With DFT-r2SCAN, we obtain for In4AlPSb4 in P4mm (at 8 GPa) (remark: doubtful) a D(E) averaged from about 0.2 eV below to about 0.2 eV above E_F of 0.454 states/eV per atom.

Calculations on monoclinic Al4P3As in Cm, no. 8 (+3.6% biaxial strain in the (001) plane) with GFN1-xTB (tight binding) yield a strain energy of 18.55 meV atom⁻¹ and a mean in-plane stress (negative in compression) of 3.682 GPa.

With DFT-PBEsol, we obtain for tetragonal GaInN2 in P-4m2, no. 115 (-0.5% biaxial strain in the (001) plane) a calculated direct band gap of 0.294 eV. In experiments on In0.5Ga0.5N (alloy, wurtzite, P63mc), the band gap is 1.75 eV (film, 295 K, optical absorption).

Calculations on an ultrathin sheet of SnZrS4 with optB88-vdW yield an EA of 6.41 eV.

With r2SCAN+rVV10, we obtain for beta-SnSe in Cmcm an average volume per atom of 26.4 Å3/atom. In the lab, SnSe (Fm-3m) shows a volume of 27.27 Å³/atom (diffraction).

With PBE+D3, we obtain for trigonal InBNP in P3m1, no. 156 an average volume per atom of 14.0 Å3/atom.

With TPSS, we obtain for an ultrathin sheet of Sn5MgO6 a calculated electronic band gap of 2.91 eV.

With HSE06@PBE, we obtain for hexagonal MoWS4 in P-6m2, no. 187 a calculated direct band gap of 2.026 eV. In the lab, MoWS4 (alloy, P63/mmc) shows a smallest direct gap of 1.85 eV (photoluminescence).

With PET-OMat-S (machine-learned potential), we obtain for hexagonal Ag2Co3Lu in P6/mmm, no. 191 a C44 of 42.41 GPa.

With MACE-MPA-0 (machine-learned potential), we obtain for TaSbSe5 in I4mm an average volume per atom of 47.4 Å3/atom.

With PET-OMat-S (machine-learned potential), we obtain for MnFe4Pt2Ni3 in P4mm a Hill-averaged shear modulus G_H of 87.80 GPa, an isotropic Young's modulus in the Voigt–Reuss–Hill (VRH) scheme of 227.0 GPa, a C11 of 321.3 GPa, a C12 of 53.02 GPa, a C13 of 157.0 GPa and a C33 of 278.5 GPa.

Calculations on melilite-type CdBa2Ge2O7 with DFT-r2SCAN yield a calculated electronic band gap of 3.46 eV.

Calculations on tetragonal Cu2HfSc in P4/mmm, no. 123 (+1% uniaxial strain along [100]) with DFT-PBEsol yield a lattice parameter c of 6.448 Å, a crystallographic density D_x of 8.816 g/cm³, a mean distance to the closest neighbouring atom of 2.761 Å, a shortest Cu nearest-neighbour distance of 2.743 Å, a d_max from Cu to its first coordination shell of 3.348 Å and an average lateral strain of -0.436 %.

Calculations on trigonal LiSbTe2 in P-3m1, no. 164 (-1% uniaxial strain along [0001]) with DFT-r2SCAN yield a strain energy of 0.416 meV atom⁻¹ and a σ_uniaxial (tensile > 0) of -0.441 GPa.

With PBE+U, we obtain for Sr2Fe2GeO7 in P21 a cell parameter a of 5.439 Å, a lattice constant b of 8.257 Å, a lattice parameter c of 8.259 Å and a lattice angle β of the conventional cell of 90.70 deg.

Calculations on orthorhombic Al2Sn in Immm, no. 71 (+0.8% biaxial strain in the (010) plane) with PBE+SOC yield a calculated electronic band gap of 0.00 eV.

With BLYP, we obtain for hexagonal SiO2 (silica) in P6_222, no. 180 a ΔE_f of -2.88 eV per atom. In the lab, SiO2 (low quartz (α-quartz), P3121) shows a formation enthalpy of -910.9 kJ/mol (298 K).

With PET-OMat-S+D3(BJ) (machine-learned potential), we obtain for 3R-MoS2 in R3m (+3.6% uniaxial strain along [11-20], other dimensions held) a lowest optical phonon frequency at Γ (imaginary shown as negative) of 276.1 1/cm.

With GLLB-SC, we obtain for monoclinic TiZrHf2O8 in Cm, no. 8 (-3% biaxial strain in the (010) plane) a calculated electronic band gap of 5.41 eV.

With PET-OMat-S (machine-learned potential), we obtain for wurtzite zinc sulfide in P6_3mc, no. 186 (started as wurtzite) a total energy with respect to the P63mc structure (form 1) of 1.29 meV atom⁻¹.

Calculations on monoclinic AlGa2As2Sb in Cm, no. 8 with DFT-PBE yield a calculated electronic band gap of 0.33 eV.

With SevenNet-0 (machine-learned potential), we obtain for monoclinic Sn6GeSi3 in Cm, no. 8 an incompressibility of 50 GPa.

Calculations on orthorhombic Co7Rh in Fmmm, no. 69 with PET-OMat-S (machine-learned potential) yield an incompressibility of 163 GPa.

Calculations on InH3O3 in P63/m with DFT-PBEsol yield a calculated direct band gap of 2.726 eV. Experimentally, InH3O3 (cubic, Im-3) has a band gap of 4.99 eV (powder, UV-vis diffuse reflectance).